With r²SCAN, we obtain for Ga2Co2Mg (space group P4/mbm) a perceptual lightness L* of 78, an a* (CIELAB colour) of 1, a b* of 5 and a CIELAB chroma of 5.
Calculations on Ti3LiCl8 (space group Cm) with r²SCAN+U+rVV10 yield a shortest Ti–Cl distance of 2.45 Å and a shortest Li–Cl distance of 2.49 Å.
Calculations on silver hydrosulfide (space group Aem2) with r²SCAN+rVV10 yield a conduction-band mass along the layers of 0.46 m₀, a density-of-states mass of conduction electrons of 0.49 m₀, an effective density of states in the conduction band at room temperature of 8.6e+18 cm^-3, an energy distance from the lowest conduction band to the next of 0.18 eV, a hole mass of 0.55 m₀ and a hole mass m_h along the layers of 0.43 m₀.
With r²SCAN, we obtain for Pd8NbTa2 (space group C2/m) a cell volume per atom of 16 A^3/atom.
Measurements on Ba2CaWO6 (I4/m) find an optical gap of 3.6 eV (at room temperature, from the onset of optical absorption). Calculations on barium calcium tungstate (space group I4/m) with HSE yield a calculated lowest direct bandgap of 4.36 eV, a calculated band gap including spin-orbit coupling of 4.33 eV and a calculated smallest same-k valence-to-conduction gap with SOC of 4.35 eV.
Calculations on ZnNa2GeSe4 (space group I-4) with r²SCAN+rVV10 shifted to the HSE06 gap yield a calculated energy difference ΔE (absorption onset minus band gap) of 0.11 eV, an absorption threshold for vertical transitions at α = 10 μm⁻¹ of 3.39 eV, a coefficient of direct absorption for 589 nm light of 0.00 per μm and an ideal PCE at 0.5 μm absorber thickness (direct transitions only) of 7.5 %.
Calculations on Bi2Sn3AgCa3 (space group P-62m) with r²SCAN+rVV10 yield a real part of the dielectric constant at a wavelength of 633 nm of -0.24 and an absorptive part ε_2 of the complex permittivity for 633 nm light of 14.
With r²SCAN, we obtain for Pt2Ni5Co (space group I4/mmm) a real part of the dielectric constant at a wavelength of 633 nm of -17 and an absorptive part ε_2 of the complex permittivity for 633 nm light of 21.